Calculated properties

Calculations on IrNb in P2/m, #10 with DFT-PBEsol yield a volume of 16 Å³ per atom. When IrNb (P4/mmm) is measured, the volume is 15.67 Å³/atom (diffraction).

Calculations on In3Se4 in R-3m (at 2 GPa) with r²SCAN+D3(BJ) yield a volume of 24 Å³ per atom.

With DFT-r2SCAN, we obtain for NbNi3 in Pmmn a volume of 12 Å³ per atom. When it is measured, the volume is 12.32 Å³/atom (diffraction).

Calculations on Cd₃SSe₂ in P3m1, #156 (+1.2% uniaxial strain along [0001]) with SevenNet-l3i5+D3(BJ) (machine-learned potential) yield a volume of 28 Å³ per atom.

Calculations on Cu2Sc4AsPSe4 in C222 with PET-OMAD-S (machine-learned potential) yield a volume of 24 Å³ per atom.

Calculations on AlCu₄Y₅ in P4/mmm, #123 with DFT-PBEsol yield a volume of 21 Å³ per atom.

Calculations on CrCsS₂ in Immm, #71 with DFT-r2SCAN yield a volume of 31 Å³ per atom.

Calculations on BTe in Fmm2, #42 with DFT (LDA) yield a volume of 20 Å³ per atom.